compound  space group  case  method  remark  result  experiment
WMo4  R-3m  -  DFT (r2SCAN)  -  N(E) within ~0.2 eV of E_F 0.509 states/eV per atom  -
NaCu2Ag3Cl6  C2  -  DFT (r2SCAN)  -  conduction-band effective mass 0.33 mₑ  -
Ba2Ca2Au4As3P  Cm  3 GPa  GAM  -  cell volume per atom 24.6 Å³ per atom  -
wurtzite InAs  -  +0.8% [0001] uniaxial strain  rev-vdW-DF2  without LO-TO splitting  highest optical phonon frequency at Γ 206 cm⁻¹  InAs (P63mc): highest zone-centre phonon = 217.2 cm⁻¹ (nanostructure, 78 K, Raman scattering)
Ta2Nb2As5P3  P1  -  DFT (r2SCAN)  -  calculated band gap 0.00 eV  -
Tl2Pb2S3  C2/m  -  LDA (VWN)  doubtful: the gap is so narrow that the bands may be inverted  conduction-band effective mass 0.18 mₑ  -
NaGaSnS4  I-4  -  mBEEF  -  conduction-band effective mass 0.51 mₑ  -
HfIrCu  Cmcm  (010) plane strained biaxially by -1.6%  DFT-PBEsol  -  calculated band gap 0.00 eV  -
KNaS  P4/nmm  -  AM05  -  cell volume per atom 26.1 Å³ per atom  -
BaTa2O6  P-31m  (0001) plane strained biaxially by -0.8%  BLYP  -  cell volume per atom 16.2 Å³ per atom  -
ZrMo3S6Te2  P3m1  -  HSE06+D3(BJ)  -  N(E) within ~0.4 eV of E_F 0.140 states/eV per atom; highest spin moment of any atom 0.035 Bohr magnetons  -
K2AgSb  Cmcm  -1.5% uniaxial strain along [100]  DFT (r2SCAN)  -  longest Sb–neighbour distance in the first coordination sphere 2.704 Å; mean lateral strain ε_lat 0.206 %  -
Nb5Hf  C2/m  -1.5% uniaxial strain along [100]  hybrid DFT (HSE06)  -  calculated band gap 0.00 eV  -
La2SrSnO6  R-3  -  DFT-PBEsol  -  conduction-band effective mass 0.48 mₑ  -
SiSn  P-6m2  0.5 GPa  hybrid DFT (HSE06)  -  calculated band gap 0.69 eV  -
Pt5IrGe2Si  Amm2  -  DFT-PBEsol  -  N(E) within ~0.2 eV of E_F 0.302 states/eV per atom; modulus of rigidity (Hill average) 43.52 GPa; polycrystalline Young's modulus (Hill) 122.1 GPa; Poisson's ratio from the Hill-averaged bulk and shear moduli 0.403; polycrystalline P-wave velocity 4.030 km s⁻¹; isotropic aggregate V_S 1.625 km s⁻¹  -